[Boltzmann equation in PET-MAD, on a structure that the potential relaxed and DFT didn't] Zn2CaAs2 [P-3m1], temperature: 300, grain: 50: average lattice thermal conductivity at room temperature from the Boltzmann transport equation with a machine-learned potential = 4.25 W/mK, κL along the highest-κL direction (BTE, MLIP, 300 K) = 4.81 W/mK, κL along the lowest-κ direction at room temperature (MLIP, BTE) = 3.12 W/mK, MLIP-based Boltzmann-transport lattice thermal conductivity anisotropy (highest/lowest direction) at room temperature = 1.54, orientation-averaged phonon thermal conductivity at room temperature excluding phonon-isotope scattering (BTE with MLIP force constants) = 4.29 W/mK, avg. phonon linewidth/frequency (300 K, BTE, ML potential) = 2.4 %
[DFT-HSE06] Bi2IrSe4Cl [C2/m]: calculated E_gap = 1.0 eV
[r²SCAN, from the Fermi surface] La2RuCuI [R3m]: directionally averaged Drude plasma energy = 1.98 eV
[r²SCAN+rVV10, quasi-harmonic to first order] HgK2SiSe4 [I-42m]: r²SCAN orientation-averaged coefficient of linear thermal expansion at room temperature = 24.9 ppm/K, Grüneisen γ (300 K, r²SCAN) = 1.35
[DFT-r2SCAN] Th2N2Se [P-3m1], temperature: 300: lattice thermal conductivity along the most conductive direction at room temperature (BTE, r2SCAN) = 19.07 W/mK, Tr(κL)/3 of the isotopically pure material at room temperature (BTE, r2SCAN functional) = 15.69 W/mK, 4-phonon to total scattering rate ratio for heat-carrying modes (phonon BTE, r2SCAN, 300 K) = 6 %, phonon MFP at 50% of cumulative κL at room temperature from the Boltzmann transport equation with r2SCAN = 59.3 nm
[DFT-r2SCAN] RbCdBr3 [Pnma]: clamped-ion dielectric permittivity ε(∞) = 3.41
[DFT-PBEsol] Ga4ThCa [P6/mmm]: net magnetic moment μ = 0.0 μ_B/atom
[r²SCAN+rVV10] In3TaSe2 [P-6m2]: formation enthalpy = -0.5 eV per atom
[DFT-r2SCAN] AlB2-type molybdenum diboride: net magnetic moment μ = 0.0 μ_B/atom
[DFT-HSE06] Li2ZrF6 [P-31m]: volume = 11 Å3/atom; vs lab value: volume = 11.12 Å³/atom (diffraction)
[r²SCAN with independent particles and G0W0's gap, where absorption reaches 1 per μm] Sn2TeSe [Pmn21] (remark: by direct transitions alone, 0.43 eV above the indirect gap): E(α = 1 μm⁻¹) = 1.31 eV
[DFT-PBEsol] HfCo3B2 [P6/mmm]: volume = 10 Å3/atom; vs lab value: volume = 10.27 Å³/atom (diffraction)
[DFT-r2SCAN] CdPd2Ca2 [Immm]: photon-energy span of the hyperbolic band = 0.00 eV, chroma = 9, CIELAB L* = 78, redness (a*) = -4, CIE b* = 8, minimum ħω_p over polarizations = 4.56 eV
[DFT-r2SCAN] Na2IrO3 [C2/m]: volume-normalized absorption cross-section of a small spherical particle in water, averaged over λ = 400–700 nm = 1.7 μm² per μm³
[DFT-r2SCAN] NaTl8 [P6/mmm]: net magnetic moment μ = 0.0 μ_B/atom
[DFT-HSE06] RbSCN (rubidium thiocyanate) [Pbcm]: calculated E_gap = 5.3 eV